Simulation summary

cubic AlSb was studied in LDA, where its calculated Eg (direct) equals 1.604 eV. Experiment gives it a smallest direct gap of 2.22 eV.
Within HSE06, SnPb3Br8 in P-6m2 is found to have a calculated band gap Eg of 3.12 eV.
V4P in Pm-3m, cubic was studied in PBE (remark: doubtful), where its ρ_calc equals 4.917 g/cm³, its mean nearest-neighbour distance equals 2.326 Å, its unit-cell parameter a equals 4.296 Å and its average P-site bond length (6 nearest neighbors) equals 2.148 Å.
Within PET-OMat-S+D3(BJ) (machine-learned potential), zinc-blende CdTe in F-43m, cubic (uniaxial strain ∥ [110]: -2.4%) is found to have a V/N of 34.5 Å³/atom. Experimentally, unstrained CdTe (F-43m) has a volume of 34.01 Å³/atom (diffraction).
Ga3InSe3S in P3m1, trigonal (under biaxial strain of +2% in the (0001) plane) was studied in vdW-DF-cx, where its V/N equals 25.7 Å³/atom.
ZnAu2SiS4 in I-42m, tetragonal was studied in HSE06, where its calculated band gap Eg equals 1.44 eV.
hcp Ag in P63/mmc, hexagonal was studied in SCC-DFTB (tight binding) (remark: without LO-TO splitting), where its highest phonon wavenumber at q = 0 (without LO–TO splitting) equals 106 cm⁻¹.
Within PW91, AlCsO2 in Fd-3m, cubic is found to have a V/N of 17.3 Å³/atom. In experiments on it, the volume is 16.60 Å³/atom (diffraction).
Lu3GaO6 in R3, rhombohedral (with the lattice vectors of GaSc3O6) was studied in r2SCAN, where its electron effective mass m* equals 0.41 m₀.
Pd3In2Ge in R-3m, rhombohedral was studied in PBE, where its D(E) averaged from about 0.2 eV below to about 0.2 eV above EF equals 0.462 states/eV per atom.
TlInSe2 in I4/mcm, tetragonal was studied in LDA, where its V/N equals 24.7 Å³/atom. Measurements on TlInSe2 (I4/mcm) find a volume of 27.77 Å³/atom (diffraction).
Within PBE+D3(BJ), SnTiTe4 in P2/m, monoclinic (uniaxial strain ∥ [010]: -2%) is found to have a unit-cell parameter a of 6.213 Å, a unit cell dimension b of 3.753 Å, a unit-cell parameter c of 7.310 Å, a ρ_calc of 6.606 g/cm³, a mean nearest-neighbour distance of 2.793 Å and a smallest first-neighbour distance of titanium of 2.756 Å.